Computed values

Q: What does r2SCAN meta-GGA give for ordered Cd₀.₂₅Zn₀.₇₅Se in R3m, #160?
A: The theoretical smallest direct gap is 1.372 eV.
Experiment gives Cd0.25Zn0.75Se (alloy, F-43m) a band gap of 2.46 eV (film, 15 K, photoluminescence).

Task: estimate the r2SCAN+rVV10 result for HfSn2S6 in P-3m1.
Answer: theoretical smallest direct gap 2.004 eV

Q: What does r2SCAN+D3(BJ) give for Y₂Ag₂Se₃S in Cm, #8 (under 6 GPa pressure)?
A: The theoretical smallest direct gap is 1.814 eV.

Q: What does HSE06 hybrid DFT give for Sn₅SSe₂Te₂ in R3m, #160 (remark: doubtful: this method may have relaxed the cell to another structure than the given one)?
A: The theoretical smallest direct gap is 0.353 eV.

Q: What does r2SCAN meta-GGA give for ordered Cd₀.₅Zn₀.₅S in P4̄m2, #115 (+0.8% [001] uniaxial strain)?
A: The theoretical smallest direct gap is 1.905 eV.

Q: What does evGW@r2SCAN give for K₂HfCl₂I₄ in C2/m, #12 (+1.2% [001] uniaxial strain)?
A: The theoretical smallest direct gap is 5.058 eV.

Task: estimate the HSE06 hybrid DFT result for Pb₂Zn₂S₃Se in P3m1, #156.
Answer: theoretical smallest direct gap 2.188 eV

Q: What does DFT (PBEsol) give for Sr₂AgO₂Br in R3̄m, #166?
A: The theoretical smallest direct gap is 3.029 eV.

Task: estimate the SCAN result for HgCdSSe in P63mc (remark: doubtful: the gap is so narrow that the bands may be crossed or inverted).
Answer: theoretical smallest direct gap 0.073 eV

Q: What does HSE12 give for monoclinic As₂Se₃ in P2₁/c, #14 (+2.25% equibiaxial strain in (010))?
A: The theoretical smallest direct gap is 2.523 eV.
As measured, unstrained As2Se3 (phase not stated) has a smallest direct gap of 2.2 eV (single crystal, optical absorption and photoconduction).

Task: estimate the HSE06 hybrid DFT result for YIn₂Ga₂N₅ in Imm2, #44.
Answer: theoretical smallest direct gap 1.724 eV and hole mass (harmonic mean over directions) 0.596 m_e

Task: estimate the HSE06 hybrid DFT result for chalcopyrite ZnSnP2 in I-42d (+0.8% uniaxial strain along [001]).
Answer: theoretical smallest direct gap 1.641 eV, energy relative to the unstrained cell 0.367 meV/atom and uniaxial stress, positive in tension 0.644 GPa
As measured, unstrained ZnSnP2 (chalcopyrite, I-42d) has a band gap of 1.45 eV.